Simulation summary

Crystal & Symmetry & System & experiment & Method & Theoretical minimum direct energy gap [eV] \\
\hline
ZnCd$_{2}$Se$_{3}$ & P3m1 & - & ZnCd2Se3 (alloy, P63mc): band gap = 1.99 eV (295 K, photoluminescence) & r²SCAN+D3(BJ) & 1.084 \\
Tl$_{3}$VO$_{4}$ & Imm2 & under uniaxial strain of +1.5% in the [100] direction, other dimensions fixed & - & evGW@r²SCAN & 4.508 \\
K$_{2}$NiF$_{6}$ & Fm$\bar{3}$m & - & - & MVS & 2.009 \\
In$_{5}$P$_{3}$AsSb & Cm & +1.5% equibiaxial strain in (001) & - & evGW@r²SCAN & 0.568 \\
Cs$_{2}$Li$_{4}$Br$_{5}$Cl & I$\bar{4}$2m & shear strain of +2.4% between the [100] and [001] directions & - & hybrid DFT (HSE06) & 5.878 \\
Al$_{4}$PAsSb$_{2}$ & I$\bar{4}$ & - & - & r²SCAN+D3(BJ) & 1.533 \\
LiNbO3 & P4mm & - & LiNbO3 (R3c): smallest direct gap = 3.9 eV (single crystal, 298 K, direct transition) & DFT (LDA) & 2.644 \\
TeAsCl & P3m1 & - & - & DD-r²SCANH & 1.864 \\